{"compound": "ordered TiPtS3Te0.5Se0.5", "space_group": "Cm", "system": "keeping the Sn2Pt2S6TeSe lattice", "method": "rVV10", "remark": "without LO-TO splitting", "top optical phonon [cm-1]": 386}
{"compound": "Al2BaMgPd2", "space_group": "P-3m1", "method": "HSE", "remark": "without LO-TO splitting", "top optical phonon [cm-1]": 306}
{"compound": "Be2SnPbP4", "space_group": "I-4", "method": "GGA-PBEsol", "remark": "without LO-TO splitting", "top optical phonon [cm-1]": 602}
{"compound": "CaCdSi", "space_group": "P63/mmc", "method": "PET-OMat-S (machine-learned potential)", "remark": "without LO-TO splitting", "top optical phonon [cm-1]": 293}
{"compound": "ordered W0.75Mo0.25Ta2", "space_group": "Immm", "system": "at 8 GPa", "method": "EAM (force field)", "remark": "without LO-TO splitting", "top optical phonon [cm-1]": 220}
{"compound": "CaV2O6", "space_group": "C2/m", "method": "r²SCAN", "remark": "without LO-TO splitting", "top optical phonon [cm-1]": 1002, "experiment": "highest zone-centre phonon = 958 cm⁻¹ (powder, Raman spectroscopy)"}
{"compound": "Cd3S2Se", "space_group": "P31m", "method": "GGA-PBEsol", "remark": "without LO-TO splitting", "top optical phonon [cm-1]": 283}
{"compound": "PtSi3Sr", "space_group": "I4mm", "system": "at 5 GPa", "method": "MACE-MPA-0 (machine-learned potential)", "remark": "without LO-TO splitting", "top optical phonon [cm-1]": 358}
{"compound": "cubic FeGaMn2", "system": "(001)-plane biaxial strain: -3%", "method": "r²SCAN", "remark": "doubtful; without LO-TO splitting", "top optical phonon [cm-1]": 288}
{"compound": "Sr2InO3F", "space_group": "P4/nmm", "method": "r²SCAN", "remark": "without LO-TO splitting", "top optical phonon [cm-1]": 657}
{"compound": "Au2InSScSe3", "space_group": "P1", "method": "PET-MAD-S 1.6 (machine-learned potential)", "remark": "without LO-TO splitting", "top optical phonon [cm-1]": 336}
{"compound": "F6PdRu", "space_group": "R-3", "system": "(0001)-plane biaxial strain: -1%", "method": "GGA-PBEsol", "remark": "without LO-TO splitting", "top optical phonon [cm-1]": 557}
{"compound": "C3Nb2Ti", "space_group": "Immm", "method": "GGA-PBEsol", "remark": "without LO-TO splitting", "top optical phonon [cm-1]": 650}
{"compound": "zinc tantalate (ZnTa2O6)", "space_group": "Imm2", "method": "r²SCAN", "remark": "without LO-TO splitting", "top optical phonon [cm-1]": 936}
{"compound": "TaGe2", "space_group": "P6222", "system": "at 15 GPa", "method": "r²SCAN", "remark": "without LO-TO splitting", "top optical phonon [cm-1]": 281}
{"compound": "CuPd7", "space_group": "Fm-3m", "method": "PET-OMat-S (machine-learned potential)", "remark": "without LO-TO splitting", "top optical phonon [cm-1]": 230}
{"compound": "CuNbPdRu", "space_group": "Pmmm", "method": "HSEsol", "remark": "without LO-TO splitting", "top optical phonon [cm-1]": 245}
{"compound": "Hf2PdW", "space_group": "P4/mmm", "system": "+4.5% [110] uniaxial strain", "method": "r²SCAN", "remark": "without LO-TO splitting", "top optical phonon [cm-1]": 168}
{"compound": "GdTeCl", "space_group": "P4/nmm", "method": "GGA-PBEsol", "remark": "without LO-TO splitting", "top optical phonon [cm-1]": 264}
{"compound": "AgAuCa2", "space_group": "P4/mmm", "method": "BLYP", "remark": "without LO-TO splitting", "top optical phonon [cm-1]": 193}
{"compound": "ordered Ga0.2In0.8N", "space_group": "I-4m2", "system": "keeping the ScIn4N5 lattice", "method": "r²SCAN", "remark": "without LO-TO splitting", "top optical phonon [cm-1]": 579}
{"compound": "Li7O6Ta", "space_group": "R3", "system": "+1.2% [0001] uniaxial strain", "method": "r²SCAN", "remark": "without LO-TO splitting", "top optical phonon [cm-1]": 753}
{"compound": "silver thioaluminate (AgAlS2)", "space_group": "P63/mmc", "method": "GGA-PBEsol", "remark": "without LO-TO splitting", "top optical phonon [cm-1]": 490}
{"compound": "β-plumbic oxide", "space_group": "P42/mnm", "system": "(110)-plane biaxial strain: +0.5%", "method": "LDA", "remark": "without LO-TO splitting", "top optical phonon [cm-1]": 649, "experiment": "unstrained PbO2 (P42/mnm): highest zone-centre phonon = 653 cm⁻¹ (Raman)"}